First-principles data

Q: What does GGA-PBEsol give for the (101) face of InBi (indium bismuthide) (space group P4/nmm) (13.8 Å thick film)?
A: The mean nearest-neighbor separation is 3.087 Å, the z$_{max}$ − z$_{min}$ of the slab's atomic positions is 11.51 Å and the closest atom–atom distance is 3.049 Å.

Q: What does DSH give for O$_\text{i}^{0}$ in NaAuO$_{2}$ (sodium aurate) (space group Cmcm) (supercell of 48 atoms)?
A: The calculated widest band gap in the vicinity of the Fermi level is 4.491 eV and the calculated ε(lowest unoccupied) − ε(highest occupied) is 4.491 eV.

Task: estimate the r²SCAN result for the (100) surface of Li2CN2 (space group I4/mmm) (5.5 Å film).
Answer: surface formation energy 0.44 J/m^2

Q: What does vdW-DF3-opt1 give for the (110) face of Y$_{2}$TeSe (space group P4mm) (8.7 Å thick film)?
A: The calculated E$_{g}$ is 0.00 eV.

Q: What does r²SCAN give for a neutral Ag vacancy (next to 11 Ag and 1 Pd) in PdAg8 (space group I4/mmm) (27-atom cell)?
A: The density of electronic states g(E) within roughly 0.4 eV on either side of the Fermi level is 0.239 states/eV per atom.

Task: estimate the AM05 result for In$_\text{Se}^{0}$ (3-fold site) in InYSe$_{2}$ (space group R3m) (supercell of 28 atoms) (remark: doubtful: the moment doesn't fit the electron count, so bands are partly filled on this k-mesh).
Answer: M$_{tot}$ per cell 0.558 μ_B and largest single-site spin moment (m$_{max}$) 0.045 μ_B

Task: estimate the r²SCAN result for the (110) face of Sc$_{8}$C$_{2}$O (space group C2/m) (16.8 Å thick film).
Answer: work function φ 3.03 eV

Task: estimate the r2SCAN+D3(BJ) result for an isolated sheet of ReMo$_{2}$WS$_{8}$ (space group Cm) (number of layers: 1).
Answer: E$_{form}$ -0.78 eV atom⁻¹

Task: estimate the HSE result for ZnMoO$_{4}$ (zinc molybdate) (space group P2/c).
Answer: V/N 11.0 A^3/atom
When ZnMoO4 (P-1) is measured, the volume is 14.27 Å³/atom (diffraction).

Q: What does r2SCAN+D4 give for Sb$_\text{Zn}$ (site 5 of 5) in Zn$_{5}$Mg$_{3}$S$_{5}$Te$_{3}$ (space group P3m1) (sublattice concentration 1/15)?
A: The calculated widest band gap in the vicinity of the Fermi level is 0.677 eV and the calculated ε(lowest unoccupied) − ε(highest occupied) is 0.000 eV.

Q: What does GGA-PBEsol give for Co10MoWSi8 (space group I4/mmm)?
A: The density is 8.392 g/cm^3, the mean nearest-neighbor separation is 2.380 Å, the cell length a is 3.793 Å, the length of lattice vector c is 30.08 Å, the avg. distance from W to its 12 NNs is 2.668 Å and the avg. distance from Mo to its 12 NNs is 2.668 Å.

Task: estimate the GGA-PBEsol result for the (11$\bar{2}$0) face of IrTiGe (space group P$\bar{6}$m2) (6.4 Å thick film).
Answer: density of electronic states g(E) within roughly 0.2 eV on either side of the Fermi level 0.894 states/eV per atom